formula, space group, system, method, volume per atom [Å^3/atom], experimental value
Ga₂Al₂P₃N, R3m, -, PET-OMat-S (machine-learned potential), 18.2, -
cesium niobate, R3m, -, r2SCAN+D3(BJ), 15.1, CsNbO3 (P21/c): volume 18.67 Å³/atom (diffraction)
Zr₄TiHfN₆ (zirconium titanium hafnium nitride), P3m1, -, r²SCAN, 11.6, -
MnIrTe (manganese iridium telluride), F4̄3m, -, PBEsol, 18.9, -
ordered Zr₀.₅Ti₀.₅S₂Br₂, C2, -, LDA, 23.6, -
ordered In₀.₅Ga₀.₅As₀.₇₅Sb₀.₂₅, Amm2, -, HSE03, 27.3, -
MgPb3SnS5, R3m, -, mBEEF, 24.4, -
Ga3BiSe4Te2, Cm, -, r2SCAN+rVV10, 27.6, -
Mg4RhAg, P4/mmm, at 1.5 GPa, LAK, 18.0, -
AgBS₂, I4̄2d, -, r2SCAN+D4, 15.9, -
RbCl2F, P4/mmm, +1% uniaxial strain along [100], PET-MAD-S 1.6 (machine-learned potential), 27.0, -
MgY₂ScP (magnesium yttrium scandium phosphide), P4/mmm, -, HSE06, 28.1, -
La-Au-Zn-Sn compound LaAuZn₂Sn, I4mm, -, HISS, 22.2, -
rock-salt chromium nitride, Fm3̄m, -, MACE-MPA-0 (machine-learned potential), 8.7, volume 8.92 Å³/atom (diffraction)
Zr₂Pb₂CGe₃, Pmm2, -, PBEsol, 25.5, -
Au-Ag-In compound Au₃Ag₂In, P6̄m2, -, HSE06, 18.5, -
Ru-Co-Al compound RuCoAl, Cmcm, +1.6% biaxial strain in the (001) plane, HSE06, 13.6, -
Ir-Rh-Al compound Ir₂RhAl₃, Cmmm, -, HSE06, 13.2, -
Ru-Rh-Pt compound Ru₃Rh₂Pt, P3m1, -, SevenNet-l3i5 (machine-learned potential), 14.4, -
titanium monosilicide, P4/mmm, -, r²SCAN, 14.3, -
Y2ScInN4, P4/mmm, -, HSE06, 13.3, -
Zr₂PbO₂ (zirconium lead oxide), I4/mmm, -, HSE06, 16.1, -
Te₃SeO₈, Ama2, -, r2SCAN+D3(BJ), 15.8, Te3SeO8 (P-1): volume 14.64 Å³/atom (diffraction)
HfSi₄C₃Ge₂, Cm, -, PET-OMAD-S (machine-learned potential), 14.5, -